Simulation summary

Q: What does DFT-PBEsol give for gamma′-TiCo₃?
A: The mean atomic volume is 11.2 Å³ per atom.
Experimentally, TiCo3 (Pm-3m) has a volume of 11.38 Å³/atom (diffraction).

Q: What does DFT-PBE give for tetragonal MnPtNi₆ [P4/mmm]?
A: The mean atomic volume is 11.8 Å³ per atom.

Task: estimate the DFT-PBEsol result for tetragonal ZrNbCN [P4/mmm] (-0.5% uniaxial strain along [001]).
Answer: mean atomic volume 11.5 Å³ per atom

Task: estimate the DFT-PBE result for Heusler MnCo₂Si [Fm-3m].
Answer: mean atomic volume 11.1 Å³ per atom
In experiments on it, the volume is 11.09 Å³/atom (diffraction).

Q: What does DFT-r2SCAN give for orthorhombic SnGe [Imm2]?
A: The mean atomic volume is 28.8 Å³ per atom.

Task: estimate the MEAM (force field) result for L10 FePd [P4/mmm].
Answer: mean atomic volume 13.6 Å³ per atom

Task: estimate the PET-OMAD-S (machine-learned potential) result for anatase (TiO₂).
Answer: mean atomic volume 11.3 Å³ per atom
In the lab, TiO2 (I41/amd) shows a volume of 11.36 Å³/atom (diffraction).

Q: What does DFT-PBE give for tetragonal MgCo₄Ge₆ [I-42m]?
A: The mean atomic volume is 15.0 Å³ per atom.

Task: estimate the SevenNet-l3i5 (machine-learned potential) result for tetragonal ScHF₂ [P4/mmm].
Answer: mean atomic volume 16.9 Å³ per atom

Q: What does PBE+U give for orthorhombic Na₂Li₂VO₄ [Cmcm]?
A: The mean atomic volume is 12.8 Å³ per atom.

Q: What does DFT-PBEsol give for tetragonal Pb₂HfTiO₆ [I4mm] (at 7.5 GPa)?
A: The mean atomic volume is 12.6 Å³ per atom.

Task: estimate the MACE-MPA-0+D3(BJ) (machine-learned potential) result for trigonal W₃MoS₇Se [P3m1] (-1% biaxial strain in the (0001) plane).
Answer: mean atomic volume 17.9 Å³ per atom